At the r2SCAN level, B3NP2 (No. 44) (under uniaxial strain of +3.6% in the [001] direction, other dimensions fixed) shows a mean distance to the nearest neighbour of 1.743 Å, a shortest distance from P to its first shell of neighbours of 1.947 Å and a longest distance from P to its first shell of neighbours of 1.989 Å. At the MS2 level, titanium silver nitride (Ti3AgN) (No. 194) shows a density of states within about 0.2 eV of the Fermi level of 0.781 states/eV per atom. At the WC level, bcc molybdenum shows a volume of 16 Å³ per atom. As measured, it has a volume of 15.59 Å³/atom (diffraction). According to PBEsol, intermetallic Hf2PdAg (No. 225) (remark: without LO-TO splitting) has a highest zone-center phonon of 132 cm⁻¹. At the r²SCAN+D3(BJ) level, copper molybdenum bromide (Cu2MoBr6) (No. 148) (ε_biax = -2.4% in the (0001) plane) shows a magnetic moment of 0.2 μB per atom. According to Stillinger-Weber (force field), Hg3Zn5S5Se3 (P3m1) has a lowest optical phonon at the zone centre (negative if imaginary) of 23.23 cm⁻¹. At the r2SCAN level, beryllium zinc sulfide (BeZnS2) (No. 26) (remark: doubtful) shows an electron effective mass of 0.39 electron masses. According to PBEsol, FePtNi (I4mm) (+2.4% biaxial strain in the (110) plane, other dimensions held) has a density of states within about 0.2 eV of the Fermi level of 0.805 states/eV per atom, a mean Fermi velocity of 4.053 10⁵ m/s, a spin polarisation near the Fermi level of -49.15 %, a largest spin moment on one atom of 2.883 μB, an energy relative to the unstrained cell of 20.71 meV/atom and a mean in-plane stress, positive in tension of 10.42 GPa. At the PBEsol level, CdGeAsSb (No. 9) (ε_biax = +1% in the (100) plane) shows a lowest optical phonon at the zone centre (negative if imaginary) of 37.01 cm⁻¹. At the PBEsol level, Al6As5Sb (Pmm2) (remark: doubtful) shows a mean electronic relative permittivity of 10.04, a mean lattice thermal conductivity at 300 K of 34.89 W/(m K), a mean lattice thermal conductivity at 300 K with a single isotope of each element of 35.13 W/(m K) and a long-wavelength refractive index (mean over directions) of 3.169. According to r2SCAN, La4Se3SCl4 (No. 6) (ε_biax = +1.2% in the (001) plane) (remark: without LO-TO splitting) has a highest zone-center phonon of 240 cm⁻¹. According to PET-OMat-S (machine-learned potential), intermetallic Zr4InAl (No. 187) has a bulk modulus of 99 GPa. At the PET-MAD-S 1.6+D3(BJ) (machine-learned potential) level, InAlSb2 (P-4m2) (-1.6% biaxial strain in the (001) plane) shows a volume of 31 Å³ per atom. According to HSE06, CuIn2 (Fm-3m) has a volume of 21 Å³ per atom. At the PBEsol level, SnHgAu2SeTe3 (No. 8) shows a lattice constant a of 8.964 Å, a lattice constant b of 8.964 Å, a lattice constant c of 7.616 Å, a density of 7.843 g/cm³, a mean distance to the nearest neighbour of 2.643 Å and a β of the conventional cell of 125.6 °. At the PBEsol level, mercury tungsten molybdenum nitride (Hg2WMoN4) (No. 187) shows a volume of 13 Å³ per atom. At the r²SCAN+D3(BJ) level, 1T-hafnium diselenide (at 6 GPa) shows a lowest optical phonon at the zone centre (negative if imaginary) of 119.0 cm⁻¹. At the r2SCAN level, TaAlPt3 (Cmcm) (on the lattice of TaAlRu3) (remark: without LO-TO splitting) shows a highest zone-center phonon of 344 cm⁻¹. According to HSE06, In3NaP2Se2 (No. 115) has a formation energy of -0.6 eV per atom. According to r2SCAN, beryllium zinc selenide (BeZnSe2) (No. 122) has a mean electronic relative permittivity of 5.997, a long-wavelength refractive index (mean over directions) of 2.449 and a birefringence (extraordinary less ordinary index) of -0.032. According to LDA, Y4Ti4Pb3Ge (I4mm) (remark: doubtful: it includes the strain energy of another functional's geometry) has a formation energy of -0.5 eV per atom. At the BEEF-vdW level, TiW2Sb (P42/mmc) shows a formation energy of 0.1 eV per atom. According to PBEsol, intermetallic SrMgZn2Al2 (No. 164) has a phonon-limited resistivity at 300 K of 20 μΩ cm. According to PET-OMat-S (machine-learned potential), CdMnSr2O2Se2 (No. 8) (fixed Sr2MnZnO2Se2 cell) has a highest zone-centre vibration of the computed cell of 568.3 cm⁻¹. At the AM05 level, intermetallic Pd3In (No. 59) shows a density of states within about 0.2 eV of the Fermi level of 0.417 states/eV per atom. At the PET-OMAD-S (machine-learned potential) level, cesium rubidium magnesium chloride (CsRbMg2Cl6) (No. 225) shows a shear modulus (Hill average) of 21.22 GPa, a Young's modulus (Hill average) of 52.89 GPa, a highest zone-centre vibration of the computed cell of 281.2 cm⁻¹, an energy of mixing from RbMgCl3 and CsMgCl3 in the Pm-3m structure of 0.889 meV/atom, a Poisson's ratio (Hill average) of 0.246 and a longitudinal speed of sound in a polycrystal of 4.449 km/s. According to HSE06, Y3Au3Ag3AlGa2 (Imm2) has a density of states within about 0.4 eV of the Fermi level of 0.305 states/eV per atom. At the PET-OMAD-S (machine-learned potential) level, intermetallic AgIn2 (No. 225) shows a formation energy of 0.0 eV per atom. At the MACE-MPA-0 (machine-learned potential) level, RbLiCd3O4 (Cm) shows a bulk modulus of 59 GPa. According to r2SCAN, intermetallic Ta3Ru (No. 71) has a volume of 17 Å³ per atom. At the PBEsol level, HfSn3O8 (P-4m2) (-1% uniaxial strain along [001]) shows a lowest optical phonon at the zone centre (negative if imaginary) of 43.01 cm⁻¹, a mean electronic relative permittivity of 4.188, a long-wavelength refractive index (mean over directions) of 2.046 and a birefringence (extraordinary less ordinary index) of 0.019. At the vdW-DF2 level, intermetallic AuInGa2 (No. 123) (fixed AuInSn2 cell) shows a density of states within about 0.2 eV of the Fermi level of 0.608 states/eV per atom.